Calculated properties

formula  space group  experiment  theory  V/N [Å³/atom]
TiPt<sub>6</sub>Al  P4/mmm  -  r2SCAN meta-GGA  14.9
BiAmV2O8  I-4m2  -  r2SCAN meta-GGA  14.3
Ba<sub>6</sub>PdPt<sub>2</sub>  P-31m  -  r2SCAN+rVV10  44.7
Hf<sub>5</sub>Al<sub>3</sub>  P6<sub>3</sub>/mcm  -  r2SCAN meta-GGA  20.1
Tl<sub>3</sub>ErSc<sub>2</sub>Te<sub>6</sub>  C2/m  -  r2SCAN+rVV10  31.9
dicalcium magnesium disilicate  P2<sub>1</sub>/c  Ca2MgSi2O7 (P-421m): volume 12.81 Å³/atom (297 K, diffraction)  r2SCAN meta-GGA  12.3
SrMg2MnSe4  Cmcm  -  r2SCAN meta-GGA  23.7
Sc<sub>2</sub>Fe<sub>3</sub>Si<sub>5</sub>  Ibam  -  r2SCAN meta-GGA  13.7